First-principles data

formula, space group, case, theory, remark, result, experiment
CaMg6ZrB4, No. 156, "wavelength: 800, thickness: 10", "PBEsol, from the optical spectrum", -, free-carrier plasma frequency ωp 4.05 eV, -
rhombohedral LaCoO3, -, -, r²SCAN, -, formation enthalpy -2.54 eV/atom, "formation enthalpy -1232 kJ/mol (powder, 298.15 K, acid solution calorimetry)"
wulfenite (PbMoO4), No. 88, -, r²SCAN, -, ρ_calc 6.79 g/cm^3; energy relative to the most stable decomposition products -87 meV/atom; atomisation energy per atom 5.28 eV/atom, density 6.95 g/cm³ (X-ray density)
Hg2MoO4·H2O, P-1, -, r²SCAN+D4, -, formation enthalpy -1.27 eV/atom, -
LaTiSn3, No. 194, -, r²SCAN, -, electrical resistivity of a square nanowire 8 nm wide at 300 K (r2SCAN) 96.1 μΩ·cm, -
KBiF4, No. 166, -, r²SCAN, -, formation enthalpy -2.76 eV/atom, -
LiGa(CN2)2, No. 21, -, rev-vdW-DF2, -, ρ_calc 2.52 g/cm^3; energy relative to the most stable decomposition products 89 meV/atom, -
wolframite-type ScNbO4, -, -, HSE06, -, theoretical minimum direct band gap 5.16 eV; theoretical Eg^SOC 5.13 eV, "optical gap 4.8 eV (from a fit with excitons, not a Tauc plot, at room temperature, by diffuse reflectance, on a powder), band gap 4.8 eV (monoclinic wolframite-type, powder, UV-vis diffuse reflectance)"
Ga(NH2)F2, No. 12, -, r²SCAN+rVV10, -, net magnetization 0.00 Bohr magnetons per atom, -
CaSi2, No. 141, -, r²SCAN+rVV10, -, net magnetization 0.00 Bohr magnetons per atom, -
Hg2BOF3, No. 11, -, r²SCAN+rVV10, -, formation enthalpy -2.02 eV/atom, -
FeIr8, No. 139, -, r²SCAN, -, ρ_calc 21.03 g/cm^3; energy relative to the most stable decomposition products 33 meV/atom; atomisation energy per atom 6.88 eV/atom; DOS at the Fermi level 0.84 per eV per atom, -
cubic RbCaF3, -, -, G0W0 with the Bethe-Salpeter equation (from r²SCAN), "estimated for the indirect exciton, with the direct one at 9.91 eV", theoretical optical energy gap from BSE on top of G0W0 9.78 eV, band gap 10.9 eV
SbOCl, No. 62, -, r²SCAN+D4, -, ρ_calc 4.31 g/cm^3, SbOCl (P21/c): density 4.31 g/cm³ (directly measured density)
LiAl2VN4, No. 31, -, r²SCAN, -, formation enthalpy -1.30 eV/atom, -
ThPt2Si2, No. 139, -, r²SCAN, -, theoretical band gap 0.00 eV, -
KSeCN, No. 160, -, HSE06, -, theoretical minimum direct band gap 5.22 eV, -
MgAl2Si2, P-3m1, -, r²SCAN, -, average volume per atom 19.0 Å3/atom, -
rock-salt GaTe, Fm-3m, -, r²SCAN+rVV10, -, photon-energy span of the optically clear window above the lowest-lying plasmon mode 0.00 eV; width of the spectral range with hyperbolic behavior 0.00 eV; C* value in CIELAB colour space 11; L* colour parameter 82; CIELAB a* -11; yellowness (b*) 0.00, -
Tl3Pb, Pm-3m, -, "PBEsol, at 300 K with vibrations", -, V(300 K) from PBEsol including phonons 29.50 Å3/atom, -
Lu2ScIr3, No. 164, -, r²SCAN, -, formation enthalpy -1.03 eV/atom, -
Y2MoRuB4, No. 31, -, PBE, -, formation enthalpy -0.53 eV/atom, -
ordered Sr0.5Ca0.5CuO2, No. 38, -, rev-vdW-DF2, -, average volume per atom 13.5 Å3/atom, -
BaNb2O6, No. 75, -, "r²SCAN, for one domain at 0 K", -, magnitude of the longitudinal piezoelectric coefficient d33 along c 38.1 pC/N, -
α-MgSO4, -, gap: G0W0, the Bethe-Salpeter equation (on r²SCAN's bands), -, BSE binding energy of the lowest singlet exciton 1.149 eV; energy of the first bright exciton relative to the lowest singlet exciton 1116 meV; energy spacing from the lowest singlet exciton (S1) to the first nondark one 654 meV; exciton singlet–triplet splitting 473.2 meV, -
LiMgIrAl, No. 216, -, "phonons alone in r²SCAN, at 300 K", -, r2SCAN electron mean free path at 300 K 10.8 nm, -
Ba5Sb4, Cmce, -, r²SCAN+rVV10, -, formation enthalpy -1.32 eV/atom, -
rhombohedral CsGeBr3, No. 160, -, perturbation theory for the dielectric response (r²SCAN), -, high-frequency dielectric constant ε∞ used in the polaron model 5.07, -
LuCuSn, No. 186, -, PBEsol, -, resistivity of a square wire of width 8 nm at 300 K 46.7 μΩ·cm, -
Ni3CdInS2, No. 166, compare: mixture, LDA against the same mixture, -, ΔE_LDA vs. competing-phase mixture -30 meV/atom, -
Na2Ag2I, R-3m, -, "r²SCAN+rVV10, from the optical spectrum", -, free-carrier plasma frequency ωp 3.82 eV, -
TiBeSi, No. 189, -, "a learned potential, which relaxed it where DFT didn't", -, volume from machine-learning force field relaxation without DFT refinement 12.80 Å3/atom; formation energy of the structure optimised solely with a machine-learnt potential -0.381 eV/atom; ML-potential energy above competing phases at the potential's own optimised structure 147 meV/atom, -